sodium potassium nickel fluoride (NaKNiF₄) (I4mm, tetragonal), (001) plane strained biaxially by +2.4% | MACE-MPA-0 (machine-learned potential) | cell volume per atom: 15.2 A^3/atom
Ga5PAs4 (Cm) | DFT (PBEsol) | E_f: -0.33 eV/atom
Si₂CGe (Pmn2₁, orthorhombic), (001) plane strained biaxially by +1.5% | DFT (PBE) | DOS near EF (about ±0.2 eV): 0.114 states/eV per atom
RbAlSiO₄ (P6₃, hexagonal), uniaxial [11-20] strain of -3% | HSE06@PBE | computed energy gap: 6.33 eV
ruthenium nickel silicide (RuNi₃Si₈) (C2/m, monoclinic) | DFT (PBE) | DOS near EF (about ±0.4 eV): 0.230 states/eV per atom
potassium chloride (KCl) (F-43m, cubic) | DFT (PBE) | cell volume per atom: 44.2 A^3/atom; vs expt.: KCl (Fm-3m): volume 31.08 Å³/atom (298 K, diffraction)
W₂V₂S₅Te₃ (Cm, monoclinic) | rev-vdW-DF2 | DOS near EF (about ±0.4 eV): 0.453 states/eV per atom
hafnium chloride (HfCl₃) (P6₃/mcm, hexagonal) | DFT-LDA | cell volume per atom: 23.1 A^3/atom
gallium aluminum antimonide (Ga₂AlSb₃) (P3m1, trigonal) | DFT (PBE) | computed energy gap: 0.33 eV
TiS2, sheet, on the lattice of TiSe2 | DFT (PBEsol) (remark: without LO-TO splitting) | ω_max(Γ): 357 1/cm
Mo3SnS4Se4 (Pmm2), -0.75% biaxial strain in the (010) plane | GFN1-xTB (tight binding) (remark: doubtful: it relaxed to a cell whose proportions differ from the given one's by over 8%) | DOS near EF (about ±0.4 eV): 0.283 states/eV per atom | E(ε) − E(0): 1.077 meV atom⁻¹ | average in-plane stress (σxx + σyy)/2 (tensile > 0): -1.214 GPa
CdNTe₃ (C2/m, monoclinic) | RPBE+D3 (remark: doubtful: it includes the strain energy of another functional's geometry) | E_f: 0.39 eV/atom